Computed values

At the an estimate of Eu²⁺'s light (r²SCAN+U ΔSCF and a learned potential's force constants, scaled to measurement) level, CsBa2Br5 (space group P21/c) shows an estimated Eu²⁺ 5d–4f emission energy of 2.94 eV. At the an estimate of Eu²⁺'s light (r²SCAN+U ΔSCF and a learned potential's force constants, scaled to measurement) level, KNaSiF6 (space group No. 216) shows an estimated Eu²⁺ 5d–4f emission energy of 3.16 eV.